With PET-OMAD-S (machine-learned potential), we obtain for Zn5Se4Te (R3m, rhombohedral) a lowest optical phonon at the zone centre (negative if imaginary) of 32.68 cm⁻¹, a mean lattice thermal conductivity at 300 K of 10.97 W/(m K), a lattice thermal conductivity across the c axis at 300 K of 12.12 W/(m K) and a mean lattice thermal conductivity at 300 K with a single isotope of each element of 11.42 W/(m K). With LAK, we obtain for MgHfN2 (I-42d, tetragonal) a calculated band gap of 3.2 eV. With r²SCAN, we obtain for In2GaAlO6 (P-6m2) (at 5 GPa) a lattice constant a of 3.268 Å, a lattice constant c of 11.88 Å, a density of 6.385 g/cm³, a mean distance to the nearest neighbour of 1.946 Å, a shortest distance from O to its first shell of neighbours of 1.852 Å and a longest distance from O to its first shell of neighbours of 2.167 Å. With LDA, we obtain for Cs2CdCl3I (I4mm, tetragonal) (constrained to the Cs2PbCl3I lattice) a calculated band gap of 2.6 eV. With GGA-PBEsol, we obtain for LaMg6In2 (P4/mmm) a density of states within about 0.2 eV of the Fermi level of 0.426 states/eV per atom. Calculations on PbFCl-type BaFI with HSE06+BSE yield a refractive index at 589 nm with excitons of 2.050. Calculations on HgNO2 (P2_1/c, monoclinic) (1.5 GPa) with PET-MAD-S 1.6+D3(BJ) (machine-learned potential) yield a volume of 16 Å³ per atom. With r²SCAN, we obtain for HfPtSi (P63mc) a volume of 17 Å³ per atom. As measured, HfPtSi (Pnma) has a volume of 15.91 Å³/atom (diffraction).